DFT results

LDA run on MgHfNi₄ (space group F4̄3m, #216) finished: electronic density of states near the Fermi level (within about 0.2 eV) = 0.647 states/eV per atom
r²SCAN run on NaSnGaF₆ (space group P312, #149) (remark: without LO-TO splitting) finished: highest phonon wavenumber at q = 0 (without LO–TO splitting) = 522 cm⁻¹
PET-OMat-S (machine-learned potential) run on YTeH (space group P63/mmc) finished: VRH shear modulus G = 49.94 GPa, aggregate Young's modulus Y (VRH) = 114.3 GPa, elastic stiffness c11 = 131.6 GPa, elastic stiffness c12 = 31.96 GPa, elastic stiffness c13 = 21.22 GPa, elastic stiffness c33 = 84.54 GPa
PET-OMat-S (machine-learned potential) run on D022 VAl₃ finished: lowest ω_opt(Γ) (< 0 if imaginary) = 222.6 cm⁻¹
HSE06 run on Ag₂CdSiSe₄ (space group I4̄2m, #121), -1% uniaxial strain along [001] finished: mean ε_trans = 0.393 %
PET-OMAD-S (machine-learned potential) run on chalcopyrite CuAlS₂, +3% biaxial strain in the (110) plane (remark: without LO-TO splitting) finished: highest phonon wavenumber at q = 0 (without LO–TO splitting) = 412 cm⁻¹ [measured: unstrained CuAlS2 (I-42d): highest zone-centre phonon = 446 cm⁻¹ (single crystal, 300 K, Raman scattering)]
r2SCAN+rVV10 run on TiSn3S5Se3 (space group P3m1) finished: elastic stiffness c13 = 10.66 GPa, elastic stiffness c33 = 30.59 GPa, elastic stiffness c44 = 8.61 GPa, ν_H = 0.243
SG4 run on CdTiO₃ (space group R3c, #161) finished: orientationally averaged electronic relative permittivity ε_r,∞ = 6.355, n_∞ (orientational average) = 2.521, birefringence (n_e − n_o) = -0.179
HSE06 run on LaLuS₂F₂ (space group C2/m, #12) finished: computed E_g = 3.18 eV
PET-MAD-S 1.6 (machine-learned potential) run on Ca₆ZrSe₈ (space group Fm3̄m, #225), -0.75% biaxial strain in the (001) plane finished: strain energy E_s = 1.026 meV atom⁻¹, average in-plane stress (σ_xx + σ_yy)/2 (tensile > 0) = -0.839 GPa
HSE06 run on MnIn (space group P6/mmm, #191), +1% uniaxial strain along [11-20] finished: volume per atom = 22.9 Å3/atom
rVV10 run on V3MoSe2Te6 (space group P3m1) finished: maximum local spin moment = 1.181 Bohr magnetons
PBEsol run on Cu5Sb (space group C2/m) finished: electronic density of states near the Fermi level (within about 0.2 eV) = 0.281 states/eV per atom
LDA run on NaAgHgSiSeTe₃ (space group P1, #1) finished: computed E_g = 0.37 eV
PBEsol run on KZrF₅ (space group Immm, #71), -0.5% biaxial strain in the (001) plane finished: ε_s = 8.9
r²SCAN run on CGe₂Si₅ (space group I4̄2m, #121) finished: lattice constant a = 5.221 Å, lattice parameter c = 10.36 Å, volumetric mass density = 3.500 g/cm³, average nearest-neighbor distance ⟨d_NN⟩ = 2.112 Å, ⟨d_NN⟩ for Si = 2.046 Å
PBEsol run on SrSbAsO₆ (space group P312, #149) finished: bulk elastic modulus = 108 GPa
HSE06 run on Pt₂CuIn (space group I4/mmm, #139) finished: electronic density of states near the Fermi level (within about 0.2 eV) = 0.225 states/eV per atom, Fermi velocity averaged over the Fermi surface = 11.74 10⁵ m/s
rVV10 run on SiAsS (space group P1̄, #2) finished: volume per atom = 23.7 Å3/atom
HLE17 run on Ge₄SnTe₅ (space group R3̄m, #166) (remark: doubtful) finished: average electron effective mass = 0.09 m₀
LDA run on CdPb₃Te₄ (space group Pmm2, #25), on the lattice of CdHg3Te4 finished: electronic density of states near the Fermi level (within about 0.2 eV) = 0.425 states/eV per atom
r²SCAN run on MgHgS2 (space group C2/m), on the lattice of MgHgSe2 finished: computed E_g = 1.87 eV
HSE06 run on Ti₄Ta₃VMn₂ (space group Amm2, #38) (remark: doubtful: it relaxed to a cell whose proportions differ from the given one's by over 8%) finished: heat of formation = 0.27 eV per atom
r²SCAN run on CaYPt2 (space group P4/mmm), +1.5% uniaxial strain along [001] finished: electronic density of states near the Fermi level (within about 0.2 eV) = 0.427 states/eV per atom, strain energy E_s = 1.468 meV atom⁻¹, axial stress under uniaxial loading (tensile positive) = 1.452 GPa